{"compound": "Al4SbAsBi2", "space_group": "I-4", "method": "MACE-MPA-0 (machine-learned potential)", "remark": "without LO-TO splitting", "top optical phonon [cm-1]": 289}
{"compound": "MgScTiCSn", "space_group": "Pmmm", "system": "+2.25% uniaxial strain along [010], other dimensions held", "method": "MACE-MPA-0 (machine-learned potential)", "remark": "without LO-TO splitting", "top optical phonon [cm-1]": 415}
{"compound": "NaScBi2O6", "space_group": "R3", "method": "MACE-MPA-0 (machine-learned potential)", "remark": "without LO-TO splitting", "top optical phonon [cm-1]": 528}
{"compound": "VCuZn6", "space_group": "P4/mmm", "method": "DFT (r2SCAN)", "remark": "without LO-TO splitting", "top optical phonon [cm-1]": 258}
{"compound": "WC-type NbN", "space_group": "P-6m2", "system": "-3% uniaxial strain along [11-20]", "method": "AM05", "remark": "without LO-TO splitting", "top optical phonon [cm-1]": 560}
{"compound": "ZrPtSe2Te2", "space_group": "P3m1", "system": "uniaxial ε_[11-20] = +1.5%, ε_⊥ = 0", "method": "rVV10", "remark": "without LO-TO splitting", "top optical phonon [cm-1]": 219}
{"compound": "TaSi", "space_group": "I41md", "system": "cell parameters taken from TaAs", "method": "hybrid DFT (HSE06)", "remark": "without LO-TO splitting", "top optical phonon [cm-1]": 378}
{"compound": "CdAg2TiS4", "space_group": "I-4", "method": "PET-OMat-S (machine-learned potential)", "remark": "without LO-TO splitting", "top optical phonon [cm-1]": 387}
{"compound": "cinnabar-type cadmium telluride", "system": "biaxially strained by +2.4% in the (10-10) plane, cell otherwise fixed", "method": "DFT-PBEsol", "remark": "without LO-TO splitting", "top optical phonon [cm-1]": 150, "experiment": "unstrained CdTe (F-43m): highest zone-centre phonon = 141 cm⁻¹ (Raman scattering)"}
{"compound": "Cu2Ga2STe3", "space_group": "C2", "method": "PET-MAD-S 1.6 (machine-learned potential)", "remark": "without LO-TO splitting", "top optical phonon [cm-1]": 292}
{"compound": "CdHg3S3Te", "space_group": "Pmn21", "method": "DFT (r2SCAN)", "remark": "without LO-TO splitting", "top optical phonon [cm-1]": 272}
{"compound": "Ti2Se", "space_group": "P63/mmc", "method": "hybrid DFT (HSE06)", "remark": "without LO-TO splitting", "top optical phonon [cm-1]": 348}